hcp Cd: calculated and measured properties

C13: lab: 38.3 GPa; 40.53 GPa (single crystal, 300 K) | calculated: revPBE+D3 42.3 GPa; DFT-PBE 30 GPa; revTPSS 41.8 GPa; vdW-DF3-opt2 30.9 GPa; DFT (LDA) 51.2 GPa; MS2 40.5 GPa; DFT (r2SCAN) 32.4 GPa; r²SCANh 36.9 GPa; DFT-PBEsol 38.2 GPa; optB86b-vdW 35.7 GPa; hybrid DFT (HSE06) 32.5 GPa; RPBE 23.4 GPa; B3LYP 18.5 GPa; PBE0 33.3 GPa
Bulk modulus: lab: 46 GPa; 42 GPa (powder, high-pressure X-ray diffraction to 174 GPa); 46.7 GPa (300 K) | calculated: DFT-PBE 41.5 GPa; r²SCAN+D4 51.7 GPa; revPBE, Reuss's bound, as under hydrostatic pressure 31.2 GPa; r²SCAN+D3(BJ) 54.55 GPa; SevenNet-0 (machine-learned potential) 39.6 GPa; r²SCANh 53.2 GPa; hybrid DFT (HSE06) 48.6 GPa; r²SCAN, Reuss's bound, as under hydrostatic pressure 37.7 GPa; SevenNet-l3i5 (machine-learned potential) 31.12 GPa; DFT-PBEsol 57.11 GPa; PBE0 51.9 GPa; r²SCAN+SOC 48.71 GPa; SCAN, Reuss's bound, as under hydrostatic pressure 42.9 GPa; DFT (LDA) 68.2 GPa
Shear modulus: lab: 24 GPa (polycrystal, 298 K); 24.5 GPa (293 K); 24.8 GPa (hcp); 24.1 GPa | calculated: AM05 26 GPa; PBE0 32.9 GPa; SevenNet-l3i5 (machine-learned potential) 4.58 GPa; DFT (LDA) 27.1 GPa; r²SCAN+rVV10 26.4 GPa; vdW-DF3-opt2 19.9 GPa; hybrid DFT (HSE06) 25.7 GPa; DFT-PBE 6.36 GPa; MACE-MPA-0 (machine-learned potential) 6.83 GPa; DFT (r2SCAN) 23.1 GPa; CHGNet 0.3.0 (machine-learned potential) 4.17 GPa; HSEsol 31 GPa; r²SCAN+D3 26.9 GPa; revPBE+D3(BJ) 23.8 GPa